First-principles data

We ran DFT-r2SCAN on RbLi2VO4 in I-42m (constrained to the KLi2VO4 lattice) (remark: without LO-TO splitting) and found that its highest optical phonon frequency at Γ is 847 cm^-1.

We ran WC on KGeO6I in P312 (remark: without LO-TO splitting) and found that its highest optical phonon frequency at Γ is 660 cm^-1.

When BaFe2PAs in I4mm (-0.75% [100] uniaxial strain) is calculated with DFT-PBEsol (remark: without LO-TO splitting), the highest optical phonon frequency at Γ is 425 cm^-1.

When AgAu2PSe4 in I222 (at 1.5 GPa) is calculated with DFT-HSE06 (remark: without LO-TO splitting), the highest optical phonon frequency at Γ is 446 cm^-1.

We ran DFT-r2SCAN on BaAgGa3 in I-4m2 (constrained to the BaMgGa3 lattice) (remark: without LO-TO splitting) and found that its highest optical phonon frequency at Γ is 159 cm^-1.

We ran DFT-PBEsol on Y2PtN2 in I4/mmm (remark: without LO-TO splitting) and found that its highest optical phonon frequency at Γ is 641 cm^-1.

When SbSe in P-3m1 is calculated with PET-OMat-S+D3(BJ) (machine-learned potential) (remark: without LO-TO splitting), the highest optical phonon frequency at Γ is 198 cm^-1.

We ran MACE-MPA-0 (machine-learned potential) on Hf2NbN in Cmmm (remark: without LO-TO splitting) and found that its highest optical phonon frequency at Γ is 466 cm^-1.

We ran PET-OMat-S (machine-learned potential) on TiIrGe in P-6m2 (remark: without LO-TO splitting) and found that its highest optical phonon frequency at Γ is 256 cm^-1.

We ran DFT-r2SCAN on RuPt2 in Immm (remark: without LO-TO splitting) and found that its highest optical phonon frequency at Γ is 173 cm^-1.

We ran PET-OMat-S (machine-learned potential) on Ru3Zn in I4/mmm (remark: without LO-TO splitting) and found that its highest optical phonon frequency at Γ is 225 cm^-1.

We ran DFT-r2SCAN on 6H-SiC (-1% equibiaxial strain in (10-10)) (remark: without LO-TO splitting) and found that its highest optical phonon frequency at Γ is 977 cm^-1. In experiments on unstrained SiC (3-layer polytype, F-43m), the highest zone-centre phonon is 795 cm⁻¹ (Raman).

When Ba2InO3F in P4/nmm is calculated with SevenNet-0 (machine-learned potential) (remark: without LO-TO splitting), the highest optical phonon frequency at Γ is 521 cm^-1.

We ran DFT-PBEsol on Rb4GaI5 in I4 (remark: without LO-TO splitting) and found that its highest optical phonon frequency at Γ is 94 cm^-1.

When LaAu2Sn2 in I4/mmm (constrained to the LaAu2Ge2 lattice) is calculated with DFT-r2SCAN (remark: without LO-TO splitting), the highest optical phonon frequency at Γ is 274 cm^-1.

We ran DFT-PBEsol on AgCuAu2 in Pmm2 (remark: without LO-TO splitting) and found that its highest optical phonon frequency at Γ is 188 cm^-1.

When BeAl2SiAs4 in I-42m is calculated with DFT-r2SCAN (remark: without LO-TO splitting), the highest optical phonon frequency at Γ is 502 cm^-1.

When BaYSe2F in P4/mmm is calculated with PET-MAD-S 1.6+D3(BJ) (machine-learned potential) (remark: without LO-TO splitting), the highest optical phonon frequency at Γ is 433 cm^-1.

We ran PET-OMAD-S (machine-learned potential) on Al2AsSb in P3m1 (remark: without LO-TO splitting) and found that its highest optical phonon frequency at Γ is 344 cm^-1.

When Cu5InAl4 in P4/mmm is calculated with DFT-PBEsol (remark: without LO-TO splitting), the highest optical phonon frequency at Γ is 307 cm^-1.

We ran DFT (LDA) on NbMnFeSn in F-43m (remark: without LO-TO splitting) and found that its highest optical phonon frequency at Γ is 278 cm^-1.

We ran DFT-HSE06 on Nb5In in P4/mmm (+2.4% equibiaxial strain in (001)) (remark: without LO-TO splitting) and found that its highest optical phonon frequency at Γ is 225 cm^-1.

We ran PET-MAD-S 1.6+D3(BJ) (machine-learned potential) on Na3LuF6 in R3 (remark: without LO-TO splitting) and found that its highest optical phonon frequency at Γ is 477 cm^-1.

When hexagonal InFeO3 in P63/mmc (at 9 GPa) is calculated with DFT-PBEsol (remark: not the ground state; doubtful; without LO-TO splitting), the highest optical phonon frequency at Γ is 721 cm^-1.